DFT results

Experimentally, TiSi (FeB type, Pnma) has a density of 4.34 g/cm³.
Q: What does DFT (r2SCAN) give for TiSi (space group #65)?
A: The a-axis lattice constant is 3.636 Å, the unit cell dimension b is 4.179 Å, the c lattice constant is 3.798 Å, the ρ is 4.370 g/cm³, the ⟨d_NN⟩ is 2.629 Å and the min. internuclear distance is 2.629 Å.

When ZnO (Fm-3m) is measured, a = 4.28 Å (rock salt, high-pressure allotrope).
Task: estimate the DFT-PBE result for rocksalt ZnO (space group #225) (remark: doubtful).
Answer: a-axis lattice constant 4.339 Å

Q: What does DFT-PBE give for WMoN2 (space group #156)?
A: The a-axis lattice constant is 2.858 Å and the c lattice constant is 11.51 Å.

When BPO4 (I-4) is measured, a = 4.341, c = 6.637 Å (tetragonal, ordered low-cristobalite superstructure, powder X-ray diffraction).
Task: estimate the DFT-PBEsol result for cristobalite-like BPO4.
Answer: a-axis lattice constant 4.385 Å and c lattice constant 6.674 Å

Task: estimate the DFT-PBEsol result for substitutional Cl on the C site (site 1 of 3) in Hf6C5 (space group #12) (dopant: Cl, 6.67%).
Answer: a-axis lattice constant 5.668 Å, unit cell dimension b 9.854 Å, c lattice constant 5.669 Å, mean distance between the dopant and its 6 nearest neighbours 2.474 Å and lattice volume change on a per-atom basis 1.771 %

Q: What does DFT (LDA) give for TaNbSb2 (space group #44)?
A: The a-axis lattice constant is 3.666 Å, the unit cell dimension b is 3.689 Å, the c lattice constant is 12.05 Å, the ρ is 10.54 g/cm³, the ⟨d_NN⟩ is 2.759 Å and the min. internuclear distance is 2.756 Å.

Q: What does DFT-PBEsol give for GaAl2B2N5 (space group #8)?
A: The a-axis lattice constant is 14.96 Å, the unit cell dimension b is 2.873 Å, the c lattice constant is 4.183 Å and the lattice parameter β (conventional cell) is 106.2 °.

Task: estimate the DFT-PBE result for substitutional Pt on the Rh site in cubic Laves phase CaRh2 (1 of 16 replaced).
Answer: a-axis lattice constant 7.571 Å, mean distance between the dopant and its 6 nearest neighbours 2.701 Å and lattice volume change on a per-atom basis 0.322 %

Task: estimate the DFT-PBEsol result for substitutional Bi on the Hf site in HfZr3CN3 (space group #38) (1 of 4 replaced).
Answer: a-axis lattice constant 3.256 Å, unit cell dimension b 6.516 Å, c lattice constant 9.219 Å, mean distance between the dopant and its 6 nearest neighbours 2.408 Å and lattice volume change on a per-atom basis 2.409 %

Q: What does DFT-PBEsol give for BaSrTi2O6 (space group #99)?
A: The a-axis lattice constant is 3.929 Å and the c lattice constant is 7.944 Å.

Task: estimate the DFT-PBE result for substitutional vanadium on the Ta site in Ta2NbGe6 (space group #21) (1 of 8 replaced).
Answer: a-axis lattice constant 4.995 Å, unit cell dimension b 8.644 Å, c lattice constant 6.796 Å, mean distance between the dopant and its 10 nearest neighbours 2.769 Å and lattice volume change on a per-atom basis -0.720 %

Q: What does DFT (LDA) give for Hf3Si3P8 (space group #44)?
A: The a-axis lattice constant is 7.102 Å, the unit cell dimension b is 7.492 Å and the c lattice constant is 10.02 Å.

Task: estimate the DFT-PBEsol result for Ga2Al2As3Sb (space group #5).
Answer: a-axis lattice constant 12.91 Å, unit cell dimension b 5.796 Å and c lattice constant 5.797 Å

Task: estimate the DFT-PBE result for Li4WO4 (space group I4/m).
Answer: a-axis lattice constant 7.792 Å, c lattice constant 3.103 Å, ρ 4.857 g/cm³, ⟨d_NN⟩ 1.921 Å and min. internuclear distance 1.918 Å

Q: What does DFT-PBEsol give for substitutional Cd on the Li site in LiCl (space group #166) (doped at 1 in 16, biaxially strained by +1% in the (111) plane)?
A: The a-axis lattice constant is 3.614 Å, the c lattice constant is 9.009 Å, the mean distance between the dopant and its 6 nearest neighbours is 2.766 Å and the lattice volume change on a per-atom basis is 2.810 %.

Q: What does DFT-PBE give for Cr substituting for Mn in L12 MnNi3 (space group Pm-3m) (1 in 8)?
A: The a-axis lattice constant is 3.562 Å, the mean distance between the dopant and its 12 nearest neighbours is 2.497 Å and the lattice volume change on a per-atom basis is -0.362 %.

Q: What does DFT-PBEsol give for substitutional Nb on the Ta site in Ta2O5 (space group #65) (1 of 8 replaced)?
A: The a-axis lattice constant is 3.844 Å, the unit cell dimension b is 13.02 Å, the c lattice constant is 3.864 Å, the mean distance between the dopant and its 6 nearest neighbours is 1.994 Å and the lattice volume change on a per-atom basis is -0.081 %.

Q: What does DFT-PBE give for a (100) thin film of Al5P3As2 (t_film ≈ 8 Å, surface ∥ parent {110}_cubic)?
A: The a-axis lattice constant is 5.592 Å, the unit cell dimension b is 19.78 Å, the ⟨d_NN⟩ is 2.371 Å and the thickness between the outermost atoms is 6.578 Å.

Q: What does PBE+D3(BJ) give for WMo3S6Se2 (space group P3m1)?
A: The a-axis lattice constant is 3.179 Å and the c lattice constant is 24.49 Å.

Q: What does DFT-PBEsol give for substitutional P on the Ge site (site 2 of 2) in Si3CGe2 (space group #156) (dopant: P, 12.5%)?
A: The a-axis lattice constant is 3.628 Å, the c lattice constant is 9.029 Å, the mean distance between the dopant and its 4 nearest neighbours is 2.291 Å and the lattice volume change on a per-atom basis is -1.762 %.

Task: estimate the DFT-PBE result for P substituting for N (site 3 of 6) in Ga2AlN3 (space group Cm) (1 in 18).
Answer: a-axis lattice constant 11.88 Å, unit cell dimension b 3.224 Å, c lattice constant 7.670 Å, mean distance between the dopant and its 4 nearest neighbours 2.223 Å and lattice volume change on a per-atom basis 3.762 %

Q: What does DFT (r2SCAN) give for ZrAg (space group #166)?
A: The a-axis lattice constant is 2.999 Å and the c lattice constant is 15.39 Å.

Q: What does DFT-PBE give for substitutional Zr on the Nb site in NbCrP (space group #62) (dopant: Zr, 25%) (remark: doubtful: the cell's symmetry or starting geometry may have kept it from a lower structure)?
A: The a-axis lattice constant is 6.304 Å, the unit cell dimension b is 3.565 Å, the c lattice constant is 7.434 Å and the lattice volume change on a per-atom basis is 2.148 %.

Task: estimate the r²SCAN+D3(BJ) result for Sn3S2Se4 (space group #8).
Answer: a-axis lattice constant 13.91 Å, unit cell dimension b 3.772 Å, c lattice constant 8.970 Å, ρ 5.387 g/cm³, ⟨d_NN⟩ 2.640 Å and lattice parameter β (conventional cell) 105.3 °